r2SCAN+D3(BJ) predicts that MgThI₂Br₄ (C2/m) has a volume of 37.8 Å^3/atom.
GGA-PBEsol predicts that Ru₃AuAl₄ (Pmmm) has a volume of 13.6 Å^3/atom.
PET-OMAD-S (machine-learned potential) gives In₂GaSb₂As (P3m1) a volume of 30.4 Å^3/atom.
PET-OMat-S (machine-learned potential) predicts that GaAlAsSb (P3m1) (-1.2% biaxial strain in the (0001) plane) has a volume of 26.2 Å^3/atom.
HSE gives Ca₂RhNiZn (Cm) a volume of 19.8 Å^3/atom.
r²SCAN predicts that Na₂MnSnI₆ (R3) has a volume of 37.4 Å^3/atom.
r²SCAN predicts that ThCr2Si2-type SrRh₂As₂ (+3.6% uniaxial strain along [001]) has a volume of 20.3 Å^3/atom.
HSE06+D3(BJ) predicts that TaWS4 (P1) has a volume of 17.3 Å^3/atom.
HSE gives molybdenum diarsenide (P-6m2) a volume of 18.5 Å^3/atom. As measured, MoAs2 (C2) has a volume of 16.77 Å³/atom (diffraction).
PET-OMat-S+D3(BJ) (machine-learned potential) gives HP1-SiS2 (P21/c) a volume of 22.3 Å^3/atom. In the lab, SiS2 (I-42d) shows a volume of 21.34 Å³/atom (diffraction).
rev-vdW-DF2 gives AlBN₂ (Cm) a volume of 9.1 Å^3/atom.
r²SCAN predicts that indium monoarsenide (Pa-3) has a volume of 26.1 Å^3/atom. When InAs (F-43m) is measured, the volume is 27.79 Å³/atom (diffraction).
BEEF-vdW gives Heusler ScPd2In (Fm-3m) a volume of 18.2 Å^3/atom.
r²SCAN gives Li₃Sc₃Ag₃Al₂Ga (Imm2) (+0.5% biaxial strain in the (001) plane) a volume of 16.8 Å^3/atom.
GGA-PBEsol predicts that MoNi5 (Cmmm) (at 4 GPa) has a volume of 10.9 Å^3/atom.
r²SCAN gives MoNb (Fd-3m) a volume of 16.6 Å^3/atom.